Calculated properties

According to PET-OMat-S+D3(BJ) (machine-learned potential), C6H5ClN2 in P-1, triclinic (under 6 GPa) has an atomic volume of 8.9 Å3/atom. When C6H5ClN2 (P-1) at ambient pressure is measured, the volume is 12.61 Å³/atom (123 K, diffraction). At the MACE-MPA-0 (machine-learned potential) level, CsIBr in Cm, monoclinic (25% unlike-species pairs, Cm ordering) shows an atomic volume of 55.2 Å3/atom. At the CHGNet 0.3.0 (machine-learned potential) level, VS in Pnma, orthorhombic shows an atomic volume of 13.5 Å3/atom. Experimentally, it has a volume of 14.11 Å³/atom (diffraction). According to PET-OMAD-S (machine-learned potential), GaSb in Pa-3, cubic (+0.8% isotropic strain within the (111) plane) has an atomic volume of 26.3 Å3/atom. At the PBEsol level, Hf2ZrCo in Cmc21, orthorhombic (uniaxial [100] strain of -0.8%) shows an atomic volume of 18.6 Å3/atom. At the PET-MAD-S 1.6 (machine-learned potential) level, W5Al2C3 in R-3m, rhombohedral (-3% isotropic strain within the (11-20) plane) shows an atomic volume of 12.3 Å3/atom. According to HSE06, La2PbSnO6 in R3 has an atomic volume of 16.3 Å3/atom. According to r²SCAN, Sn4GeSi3 in Cm, monoclinic (+0.8% isotropic strain within the (001) plane) has an atomic volume of 27.8 Å3/atom. According to MACE-MPA-0+D3(BJ) (machine-learned potential), Ba2In3GaO8 in P3, trigonal has an atomic volume of 18.7 Å3/atom. According to r2SCAN+D3(BJ), Hf3Br2Cl4 in P3m1 (-0.75% biaxial strain in the (0001) plane) has an atomic volume of 21.9 Å3/atom. At the EAM (force field) level, Co3Pd2 in P4/mmm, tetragonal shows an atomic volume of 12.8 Å3/atom. According to PBEsol, LaCu3Al2 in P6/mmm has an atomic volume of 16.5 Å3/atom. According to PBEsol, ScMnGe in P4/nmm has an atomic volume of 16.1 Å3/atom. At the PBEsol+D3(BJ) level, cubic InN shows an atomic volume of 15.6 Å3/atom. In experiments on InN (P63mc), the volume is 15.39 Å³/atom (diffraction). At the PBEsol level, GdSc2ZnN in P4/mmm, tetragonal (under 2.5 GPa) shows an atomic volume of 17.8 Å3/atom. At the PET-OMat-S (machine-learned potential) level, WTiTa2O8 in Cm, monoclinic shows an atomic volume of 13.6 Å3/atom. At the rVV10 level, ZnS in Cmcm, orthorhombic shows an atomic volume of 19.2 Å3/atom. In the lab, ZnS (8-layer polytype, P63mc) shows a volume of 19.71 Å³/atom (diffraction). According to SevenNet-0 (machine-learned potential), InB2Al2P5 in C2221, orthorhombic has an atomic volume of 17.5 Å3/atom. According to r²SCAN, NbMn4Mo5 in P4/mmm, tetragonal (remark: doubtful) has an atomic volume of 14.8 Å3/atom. According to r²SCAN, Ho2CN2O2 in P-3m1, trigonal has an atomic volume of 13.8 Å3/atom. At the Stillinger-Weber (force field) level, Hg2Cd2S3Te in Cm, monoclinic shows an atomic volume of 26.9 Å3/atom. At the HSE06 level, chalcopyrite CuGaS2 in I-42d, tetragonal (uniaxial [110] strain of -2%) shows an atomic volume of 18.7 Å3/atom. Experimentally, unstrained CuGaS2 (I-42d) has a volume of 18.75 Å³/atom (diffraction). According to SevenNet-0 (machine-learned potential), Ni2Co7 in Immm (+2% biaxial strain in the (100) plane) has an atomic volume of 11.1 Å3/atom. At the PBEsol level, CaRuCuSi2 in I-4m2 (-1% biaxial strain in the (001) plane) shows an atomic volume of 15.9 Å3/atom. According to PBEsol, Cu4Co3IrTe8 in R-3m has an atomic volume of 23.6 Å3/atom. At the r²SCAN level, CoNiV4Se8 in P-1, triclinic shows an atomic volume of 17.0 Å3/atom. According to PBEsol, Au2SnBi in P3m1, trigonal has an atomic volume of 23.9 Å3/atom. According to AM05, AgCu3Al6 in P3m1, trigonal has an atomic volume of 15.2 Å3/atom. According to PBEsol, Rh4Ir2In2BC in I4/mmm, tetragonal has an atomic volume of 13.7 Å3/atom. At the PBEsol level, In3Ga2P2Sb3 in R3m, rhombohedral shows an atomic volume of 28.5 Å3/atom. At the rev-vdW-DF2 level, ReTe2Cl12 in P-1, triclinic (uniaxial [001] strain of +2.4%) shows an atomic volume of 27.1 Å3/atom. When unstrained ReTe2Cl12 (R-3) is measured, the volume is 28.20 Å³/atom (diffraction). At the MACE-MPA-0 (machine-learned potential) level, HfCo4Ge6 in I-42m, tetragonal (uniaxial [110] strain of -0.5%) shows an atomic volume of 14.8 Å3/atom.